PBEsol gives cubic Sn3N4 (tin nitride) in I-43d a bulk modulus K of 76 GPa. Measurements on Sn3N4 (γ, spinel, Fd-3m) find a bulk modulus of 149 GPa (equation of state).
PBEsol gives tetragonal Nb2LaInO7 in I-4m2 (remark: doubtful: the gap is so narrow that the bands may be inverted) a mh* (harmonic average over directions) of 1.842 m_0.
PBE gives Cd2SeTe in R3m (-2% biaxial strain in the (0001) plane) an average volume per atom of 32.1 Å3/atom.
PBEsol+D3 predicts that trigonal Ga4TeSe2S in P3m1 has a lowest optical phonon frequency at Γ (imaginary shown as negative) of 24.10 cm^-1.
PET-OMAD-S (machine-learned potential) predicts that cubic HgTe (mercury telluride) in F-43m (on the lattice of CdTe) has a G_VRH of 9.01 GPa, an E_VRH of 25.17 GPa, a stiffness matrix element C11 of 45.53 GPa, a stiffness matrix element C12 of 37.78 GPa, a stiffness matrix element C44 of 15.67 GPa and a Hill-averaged Poisson ratio of 0.396. Experiment gives unstrained HgTe (F-43m) a shear modulus of 14.7 GPa, a Young's modulus of 39.4 GPa (290 K, Hill average from single-crystal stiffnesses), a C44 of 20.4 GPa (single crystal, 290 K) and a Poisson's ratio of 0.344 (isotropic average of measured elastic constants). Experiment gives unstrained HgTe (zincblende, F-43m) a C11 of 54.8 GPa (290 K) and a C12 of 38.1 GPa (290 K).
PBE predicts that rhombohedral Si5C4Ge in R3m (remark: doubtful) has a density of states N(E) averaged over approximately EF ± 0.2 eV of 0.120 states/eV per atom.
EAM (force field) predicts that TiTa2Co9 in P4/mmm has an average volume per atom of 12.4 Å3/atom.
PBEsol gives rock-salt potassium bromide in Fm-3m an average volume per atom of 34.8 Å3/atom. Experiment gives it a volume of 35.94 Å³/atom (diffraction).
PBEsol predicts that monoclinic PtZrS4 in P2/m has a calculated direct band gap of 0.742 eV.
PBEsol predicts that hexagonal TiO2 (titanium dioxide) in P6222 has an average volume per atom of 19.6 Å3/atom. Measurements on TiO2 (P42/mnm) find a volume of 10.41 Å³/atom (diffraction).
PBE0 predicts that cubic boron nitride has a calculated electronic band gap of 6.66 eV. Measurements on it find a band gap of 6.0 eV (cubic (zincblende), indirect).
PBE+U gives rhombohedral Cr3NiLi2O8 in R-3m a total magnetic moment per atom of 0.57 μ_B/atom.
LDA gives Sn4S5Se3 in P3m1 (+3% biaxial strain in the (0001) plane, other dimensions held) a conduction-band effective mass of 0.34 m_0.
PBE+D3(BJ) predicts that rhombohedral Sn2ZnMgO6 in R3 (-1.2% biaxial strain in the (0001) plane) has an average volume per atom of 11.6 Å3/atom.
PBEsol gives rhombohedral Ga2AlYN4 in R3m a mh* (harmonic average over directions) of 0.651 m_0.
PBEsol gives BiScO3 in R3m a calculated direct band gap of 3.349 eV.